Computed values

r2SCAN meta-GGA run on orthorhombic YNiSi3 (yttrium nickel silicide) (Cmmm) finished: volume = 16.2 Å3/atom; vs expt.: YNiSi3 (Amm2): volume 16.59 Å³/atom (diffraction)
r2SCAN meta-GGA run on Mg2NbN3 (P21/c) finished: volume = 10.5 Å3/atom
r2SCAN meta-GGA run on cubic V6PdGe (vanadium palladium germanide) (Pm-3) finished: volume = 13.7 Å3/atom
r2SCAN meta-GGA run on tetragonal Cu1 In3 P2 S2 (P-4m2) finished: volume = 23.4 Å3/atom
rev-vdW-DF2 run on orthorhombic InTe3 (indium telluride) (Cmcm) finished: volume = 30.9 Å3/atom
r2SCAN meta-GGA run on K2ZrGe2O7 (C2/c) finished: volume = 14.5 Å3/atom; vs expt.: volume 14.42 Å³/atom (diffraction)
r2SCAN meta-GGA run on hexagonal Ag1 La3 S7 Si1 (P6_3) finished: volume = 23.1 Å3/atom; vs expt.: volume 22.67 Å³/atom (293 K, diffraction)
r2SCAN meta-GGA run on monoclinic Zr4Ta2C5 (zirconium tantalum carbide) (C2/m) finished: volume = 13.4 Å3/atom
r2SCAN meta-GGA run on orthorhombic WRu6Al5 intermetallic (Cmmm) finished: volume = 13.5 Å3/atom
r2SCAN meta-GGA run on tetragonal Ti2CrRh intermetallic (P4/mmm) finished: volume = 14.4 Å3/atom
r2SCAN+U run on cubic Al1 Ca3 Fe1 O12 Si3 (Ia-3) finished: volume = 10.7 Å3/atom
r2SCAN+rVV10 run on monoclinic ordered BeSnAs1.5P0.5 (C2) finished: volume = 21.4 Å3/atom
r2SCAN+rVV10 run on monoclinic In6Se7 (indium selenide) (P2_1/m) finished: volume = 25.8 Å3/atom; vs expt.: In6Se7 (P21): volume 25.55 Å³/atom (diffraction)
r2SCAN+rVV10 run on KBiP2S6 (P21) finished: volume = 23.9 Å3/atom; vs expt.: volume 24.25 Å³/atom (293 K, diffraction)
r2SCAN+U run on monoclinic Ni5 O18 Te3 Zn4 (C2/c) finished: volume = 10.9 Å3/atom
r2SCAN meta-GGA run on ScSb5 (P21/m) finished: volume = 29.3 Å3/atom
r2SCAN meta-GGA run on monoclinic Ca2TcN3 (calcium technetium nitride) (C2/c) finished: volume = 14.0 Å3/atom
HSE06 hybrid DFT run on trigonal Mg2Ga2Ti2O9 (magnesium gallium titanium oxide) (P-3c1), no spin finished: volume = 10.1 Å3/atom
B3LYP run on cubic Au2S (gold(I) sulfide) (Pn-3m) finished: volume = 26.3 Å3/atom
HSE06 hybrid DFT run on tetragonal ordered Ga0.5Al0.5P (P-4m2) finished: volume = 20.4 Å3/atom
r2SCAN meta-GGA run on Zn24InGa23O24N24 (Cm) finished: volume = 11.8 Å3/atom
r2SCAN meta-GGA run on orthorhombic ZrFeIr intermetallic (Imma) finished: volume = 15.9 Å3/atom
r2SCAN meta-GGA run on monoclinic O6 S2 Sr1 Zn1 (P2_1/c) finished: volume = 15.6 Å3/atom
r2SCAN+rVV10 run on orthorhombic Dy4HgSe2 (dysprosium mercury selenide) (Cmcm) finished: volume = 25.9 Å3/atom